Computed values

wurtzite InP (P6_3mc), (10-10) surface plane, thickness t = 10.9 Å by GGA-PBE => computed band gap 0.97 eV; vs measured: InP (P63mc): band gap 1.42 eV (nanostructure, 300 K, photoluminescence)
Al3Sn (I4/mmm), (100) surface plane, thickness t = 6.4 Å by GGA-PBE => computed band gap 0.00 eV
HfSSe (P-3m1), two-dimensional structure, 4 layers thick by HSE03 => computed band gap 1.11 eV
SnSi3 (P3m1), (11-20) surface, 8.0 Å film, hydrogen-capped by HSEsol => computed band gap 2.08 eV
AuCu3-type LuGa3, (111) surface plane, thickness t = 7.2 Å by GGA-PBEsol => computed band gap 0.00 eV; vs measured: bulk LuGa3 (Pm-3m): band gap 0 eV (a metal, no gap)
MgZnSnGeO6 (R3) by HSE06@PBE => computed band gap 4.22 eV
CdMg3O4 (Amm2) by r²SCAN => computed band gap 2.25 eV
MnCo (Pm-3m), (110) surface plane, thickness t = 9.9 Å by optB86b-vdW => computed band gap 0.00 eV
wurtzite InSb (P63mc), (10-10) surface, 4.0 Å film by GGA-PBEsol => computed band gap 1.12 eV; vs measured: bulk InSb (F-43m): band gap 0.16 eV
theta-Al2O3, (100) surface plane, thickness t = 11.6 Å by LDA => computed band gap 4.17 eV; vs measured: bulk Al2O3 (θ, C2/m): band gap 7.4 eV
NbP (P-6m2), (11-20) surface plane, thickness t = 8.3 Å by GGA-PBE => computed band gap 0.00 eV; vs measured: bulk NbP (non-centrosymmetric tetragonal, I41md): band gap 0 eV (metallic, no gap)
HfPtS2Se2 (Pm), two-dimensional structure, 1L nanosheet by PBE+D3(BJ) => computed band gap 0.55 eV
AgCoAl (I4mm), (100) surface plane, thickness t = 8.7 Å by RPBE => computed band gap 0.00 eV
ordered Ga0.75Al0.25N (C2/m), (010) surface plane, thickness t = 7.5 Å by GGA-PBE => computed band gap 0.00 eV; vs measured: Ga0.75Al0.25N (alloy): optical gap 4.2 eV (film, nanostructure, 10 K, approximate absorption edge, waveguide layer in GaN quantum dot heterostructure, photoluminescence excitation)
CdSb (Pbca), (010) surface plane, thickness t = 8.2 Å by LDA => computed band gap 0.57 eV; vs measured: bulk CdSb (orthorhombic, Pbca): band gap 0.48 eV
2H-WTe2, two-dimensional structure, 3 layers thick by HSE06@PBE => computed band gap 1.32 eV; vs measured: WTe2 (1T'): band gap 0.06 eV (monolayer, film, epitaxial, approximate, spin-orbit gap, STS and ARPES)
PdNiSi2, slab cut parallel to the (010) plane, film thickness ~12 Å, plane indexed on the ordered lattice, Pt replacing the outermost Pd atoms by GGA-PBEsol => computed band gap 0.00 eV
ordered MoS1.5Se0.5 (P2_1/m), two-dimensional structure, 1L nanosheet by HSE06@PBE => computed band gap 2.12 eV; vs measured: MoS1.5Se0.5 (alloy, P63/mmc): optical gap 1.79 eV (1 layer, photoluminescence)
monoclinic NaOH, (010) surface plane, thickness t = 8.4 Å by HSE06@PBE => computed band gap 4.31 eV
MgZn3O4 (Pm-3m) by PBE0 => computed band gap 3.72 eV; vs measured: Mg0.25Zn0.75O (alloy, wurtzite, P63mc): band gap 3.8 eV (film, 300 K, optical absorption)
ordered In0.125Ga0.375Al0.5P0.75As0.25 (Cm) by HSE => computed band gap 2.08 eV
galena (PbS) by vdW-DF-C09 => computed band gap 0.43 eV; vs measured: band gap 0.41 eV (direct)
MgCdZn3S5 (R3m), (11-20) surface, 5.8 Å film by WC => computed band gap 2.91 eV
SnSSe (P6_3mc), two-dimensional structure, 4 layers thick by HSEsol => computed band gap 1.08 eV; vs measured: SnSSe (alloy, P-3m1): band gap 1.59 eV (nanostructure, diffuse reflectance)
Hg2AsI (R3m) by GGA-PBEsol => computed band gap 0.00 eV
WMoS2Te2 (Cm), sheet, 3 layers by GGA-PBEsol => computed band gap 0.00 eV
2H β-GaSe, two-dimensional structure, 2 layers thick by PBE0@PBE => computed band gap 2.93 eV; vs measured: GaSe (P63/mmc): band gap 3.0 eV (film, doped, 2 layers, 77 K, scanning tunnelling spectroscopy)
B2 AuZn (Pm-3m), (110) surface, 13.5 Å film by r²SCAN => computed band gap 0.00 eV; vs measured: bulk AuZn (CsCl type, Pm-3m): band gap 0 eV (a metal, no gap)
B1 ZnO by PBE0@PBE => computed band gap 3.45 eV; vs measured: ZnO (phase not stated): band gap 3.2 eV (near room temperature)
Ti6CN5 (C2/m) by BLYP => computed band gap 0.00 eV
AuZr2 (I4/mmm), (001) surface plane, thickness t = 22.8 Å by LDA (VWN) => computed band gap 0.00 eV
scheelite-type ZrGeO4, (001) surface plane, thickness t = 7.9 Å by PBE0@PBE => computed band gap 6.60 eV